[HSE12s] Pd6In3Hf2Ga (space group Cmmm): DOS within ~0.4 eV of EF = 0.281 states/eV per atom
[HSE] ZrTiGe2O8 (space group Immm): volume = 10 Å³ per atom
[r²SCAN+D3(BJ)-ATM] tetragonal Al2BiLaO6 (space group I4mm): volume = 11 Å³ per atom
[ωB97X] YScGaN3 (space group P3m1), +1% uniaxial strain along [1-100]: calculated bandgap energy = 6.4 eV
[OFR2] trigonal C5Si3W2 (space group P3m1): volume = 11 Å³ per atom
[r²SCANh] NiO (space group R-3m), -3% uniaxial strain along [1-100]: volume = 9 Å³ per atom [measured: unstrained NiO (Fm-3m): volume 9.12 Å³/atom (diffraction)]
[PET-MAD-S 1.6 (machine-learned potential)] rhombohedral Cu3PtTa2 (space group R-3m): frequency of the lowest Γ-point optical mode (negative values denote imaginary frequencies) = 86.03 1/cm
[PBEsol on HSE06 bands + spin-orbit coupling] tetragonal ordered ZnS0.5Te0.5 (space group P-4m2) (remark: doubtful): 300 K ab-plane hole mobility μh = 192.3 cm²/Vs, mobility of holes in the c direction at 300 K = 92.58 cm²/Vs, μh along the stress axis at 300 K = 92.58 cm²/Vs, mean transverse hole mobility μh (⊥ loading axis, T = 300 K) = 192.3 cm²/Vs
[LDA] rhombohedral GeNiO3 (space group R3c), constrained to the NiSnO3 lattice: net magnetization = 0.4 μ_B/atom
[PET-OMat-S (machine-learned potential)] rhombohedral ordered In0.6Al0.4As0.6Sb0.4 (space group R3m) (remark: without LO-TO splitting): ω_max(Γ) = 341 1/cm
[GGA-PBEsol] hexagonal HTeY (space group P-6m2): E_form = -1.2 eV atom⁻¹
[GGA-PBEsol] orthorhombic ordered Mg0.5Zn0.5O (space group Cmmm), +1% equibiaxial strain in (001), other strain components zero: calculated direct band gap = 1.961 eV [measured: Mg0.5Zn0.5O (alloy, P63mc): band gap 4.5 eV (film)]
[HSE] AsPO4 (space group Cmcm) (remark: doubtful: the result may have an error that comes from the set-up or the analysis): mean distance d_avg of the 8 nearest atoms from the As site = 2.424 angstrom
[PBEsol+SOC] Cu2MnZrS4 (space group Fmm2): net magnetization = 0.0 μ_B/atom
[GGA-PBEsol] tetragonal Ag5Al (space group P4/mmm), uniaxial strain ε = +0.75% along [100]: frequency of the lowest Γ-point optical mode (negative values denote imaginary frequencies) = 58.71 1/cm
[GGA-PBEsol] TiTa2NbC2 (space group Pm): E_form = -0.6 eV atom⁻¹
[HSE] tetragonal Al2BiSb (space group I-42d): calculated bandgap energy = 1.1 eV
[HSE] triclinic ordered Si0.75Ge0.25O2 (space group P1): ω_max(Γ) of the simulation cell = 1178 1/cm, mixing energy relative to SiO2 and GeO2 in the I-4 structure = 7.162 meV/atom
[r²SCAN] tetragonal MgMo2Si2 (space group P4/mbm): E_form = -0.3 eV atom⁻¹
[revPBE0] CuAuCdSnTe4 (space group I-4): calculated bandgap energy = 1.0 eV
[GGA-PBEsol] tetragonal ordered Rb0.5Na0.5MgAs (space group P4mm), constrained to the KNaMg2As2 lattice: frequency of the lowest Γ-point optical mode (negative values denote imaginary frequencies) = 85.40 1/cm
[r²SCAN] Sr6AlFeO2 (space group Fm-3m), -1% uniaxial strain along [111] (remark: doubtful): σ (uniaxial, tension positive) = -0.709 GPa
[PBEsol+SOC] hexagonal BaSi2 (barium disilicide) (space group P6/mmm), [11-20] axis strained by +1%, remaining dimensions unchanged: calculated bandgap energy = 0.0 eV [measured: unstrained BaSi2 (phase not stated): band gap 1.3 eV (approximate value)]
[LDA] trigonal CN2O2Y2 (space group P-3m1): E_form = -2.5 eV atom⁻¹
[GGA-PBEsol] orthorhombic BaO7Te2Zn (space group Ama2), -3% biaxial strain parallel to (001): strain energy per atom = 16.16 meV/atom, half-trace of the in-plane stress tensor (compression negative) = -6.384 GPa
[PBEsol+DMFT] tetragonal Al5CoLa (space group P4/mmm): max. long-lived d moment (PM state) = 0.061 Bohr magnetons, maximum instantaneous local moment of a d shell = 1.347 Bohr magnetons, m*/m_band = 1.096
[PET-OMat-S (machine-learned potential)] tetragonal NbSb2Sn2Zr (space group P4mm): frequency of the lowest Γ-point optical mode (negative values denote imaginary frequencies) = 77.75 1/cm
[PET-OMat-S (machine-learned potential)] tetragonal P2PtSi (space group P-4m2): volume = 19 Å³ per atom
[LDA] ZrTiMoCu (space group F-43m): E_form = -0.1 eV atom⁻¹
[SevenNet-l3i5 (machine-learned potential)] cubic AlNbO6Pb2 (space group Fm-3m), +1.2% shear deformation between [001] and [110]: strain energy per atom = 0.507 meV/atom, τ = 1.081 GPa
[GGA-PBEsol] Heusler HfPd2Sn (space group Fm-3m): DOS within ~0.2 eV of EF = 0.402 states/eV per atom, average Fermi velocity = 5.278 10⁵ m/s, c11 = 162.4 GPa, c12 = 169.5 GPa, c44 = 71.27 GPa
[HSE12s] tetragonal AgAuSc (space group I4mm): frequency of the lowest Γ-point optical mode (negative values denote imaginary frequencies) = 110.2 1/cm